Computed values

Calculations on B5 Ba1 K1 O9 (P21/c) with HSEsol yield an a-axis lattice constant of 6.642 Å, a b-axis lattice constant of 14.431 Å, a cell length c of 8.460 Å and a ∠(a, c) of 104.62 °.

Calculations on CdI2-type hafnium(IV) telluride with revPBE (remark: it relaxed far from the starting structure) yield an a-axis lattice constant of 4.030 Å and a cell length c of 9.962 Å. As measured, it has a = 3.95, c = 6.66 Å (hexagonal).

Calculations on NiCr2O4 (nickel(II) chromite) (Fd-3m) with PBE+D3 (remark: D3 may have made this false) yield a magnetic moment of 0.14 Bohr magnetons per atom. Measurements on it find a saturation moment per atom of 0.0471 μB (spinel).

Calculations on Gd2CuO4 (gadolinium copper oxide) (I4/mmm) with B3LYP (remark: in its own antiferromagnetic order) yield a magnetic moment of 0.00 Bohr magnetons per atom.

Calculations on Ba2GdNbO6 (barium gadolinium niobate) (I4/m) (on the r2SCAN+rVV10 structure) with HSE06 hybrid DFT (remark: on the structure from r²SCAN+rVV10, of the electrons alone, at long wavelengths) yield an optical refractive index of 2.07 and a refractive index anisotropy (Δn) of 0.0169.

Calculations on MgB4 (magnesium tetraboride) (Pnma) with DFT (PBE) yield an a-axis lattice constant of 5.485 Å, a b-axis lattice constant of 4.396 Å and a cell length c of 7.423 Å. Measurements on MgB4 (Pnma) find a = 5.464, b = 4.428, c = 7.472 Å (diffraction, on the paper's own axes).

With RPBE, we obtain for Ca1 O3 Pt1 (Cmcm) a cell volume per atom of 12.2 Å³/atom. When Ca1 O3 Pt1 (Cmcm) is measured, the volume is 11.40 Å³/atom (diffraction).

With optB88-vdW, we obtain for chalcopyrite copper iron disulfide a spin moment at the Fe site of 2.91 μB. In experiments on CuFeS2 (I-42d), the ordered moment is 3.8 μB (chalcopyrite, for Fe).